[r2SCAN] HfWNb2C4 (Pmmm): average volume per atom = 11.3 Å³ per atom
[r2SCAN] Ba-Au compound Ba4Au (No. 221): N(E) within ~0.2 eV of E_F = 0.815 states/eV per atom, free-carrier plasma energy averaged over all directions = 1.930 eV, (ρλ)_avg over directions = 55.33 10⁻¹⁶ Ω m²
[PBEsol] Ga2AlAs3 (gallium aluminum arsenide) (No. 156), +1.2% biaxial strain in the (0001) plane: lowest Γ-point phonon frequency excluding acoustic modes (imaginary reported as negative) = 37.77 cm-1
[rVV10] C2BiO3 (No. 12): calculated band gap E_g = 2.11 eV
[PBEsol] Cu3Ir4Ge2 (copper iridium germanide) (No. 164), on the lattice of Cu3Co4Ge2: lowest Γ-point phonon frequency excluding acoustic modes (imaginary reported as negative) = 105.4 cm-1
[PBEsol] La2NCl (No. 166): room-temperature resistivity = 22.0 μΩ cm
[HISS] NbMnFeSn (F-43m): calculated band gap E_g = 1.46 eV
[HISS+SOC] LiCu2VSe4 (P-42m): calculated band gap E_g = 1.96 eV
[r2SCAN] MgCdZn2Te3S (No. 8): average volume per atom = 28.8 Å³ per atom
[AM05] BaCd2O3 (Immm): average volume per atom = 15.5 Å³ per atom
[SevenNet-0+D3(BJ) (machine-learned potential)] Bi3AsO4F4 (P1): bulk modulus = 26 GPa
[DSH] CdI2-type HfS2: calculated band gap E_g = 1.91 eV [experiment: band gap 1.96 eV (1T octahedral layered)]